Simulation summary

formula; space group; system; method; remark; largest spin moment on one atom [μB]; observed
MnSiO₄; Cmmm, no. 65; -; GGA-PBE; -; 2.559; -
ordered Ge₀.₅Si₂.₅N₄; Pm, no. 6; O replacing N (ON) (site 3 of 8), 1 in 16; r²SCAN; -; 0.148; -
Sn₄VS₁₀; C2/m, no. 12; isolated sheet, 2 layers; PBE+D3(BJ); -; 0.910; -
stannite SnMnCu₂S₄; I-42m, no. 121; -; HSE; -; 4.253; ordered moment 4.28 μB (single crystal, for Mn, 2 K, single-crystal neutron diffraction)
MnLi₂O₂; P-3m1, no. 164; -; GGA-PBEsol; -; 4.146; -
Y2Si2O7; P21/m; Al substituting for Si (site 2 of 2), 1 in 8; GGA-PBEsol; -; 0.104; -
Al2TaNbO8; P1; N substituting for O (site 4 of 8), 1 in 24; GGA-PBE; doubtful; 0.462; -
calcite-type NiCO₃; -; -; r²SCAN; -; 1.681; ordered moment 1.9 μB (for Ni, at 4.5 K, by neutron diffraction, on a powder)
NiPtF₄; Cmmm, no. 65; -; GGA-PBEsol; -; 1.408; -
Ruddlesden-Popper MnSr₂O₄; -; (001) face, 12.5 Å film; AM05; not the ground state; 2.644; -
RuZrBa₂O₆; C2/m, no. 12; -; r²SCAN; -; 1.494; -
MgCr2Se4; Fd-3m; -; GGA-PBE; -; 2.997; -
AlFe₂Mn; R-3m, no. 166; -; LDA; -; 1.962; -
TaAlO₄; C2/m, no. 12; Cl replacing O (ClO) (site 1 of 4), 1 in 24; GGA-PBEsol; doubtful; 0.146; -
VOF; Pmmn; -; PBE+D3(BJ); -; 1.839; -
NbPO₅; P4/nmm, no. 129; neutral O vacancy (VO) (next to 1 Nb), 28-atom cell; GGA-PBEsol; doubtful; 0.522; -
FeMgF₄; -; (100)-cut slab, about 10 Å thick ({110} on the underlying tetragonal axes), with H for the outermost F; GGA-PBEsol; -; 3.459; -
CrN; I4/mmm, no. 139; -; HSEsol; -; 2.383; CrN (orthorhombic, Pnma): ordered moment 2.4 μB (for Cr)
V₂NiO₆; C2/m, no. 12; -; rev-vdW-DF2; -; 1.487; -
ferroelectric orthorhombic ZrO₂; -; N replacing O (NO) (3-fold site), 1 in 16; GGA-PBEsol; doubtful: two programs disagree under PBEsol; 0.582; -
Na2ReI6; R-3; sheet, 1 layer; LDA; -; 2.078; -
B2 FeCo; -; -; LDA; -; 2.540; ordered moment 2.9 μB (for Fe, ordered alloy, neutron diffraction and magnetometer)
VTiO₄; P-42₁m, no. 113; (100) face, 9.1 Å film; PW91; -; 1.378; -
AsFe2SbO6; R3m; -; GGA-PBE; -; 3.774; -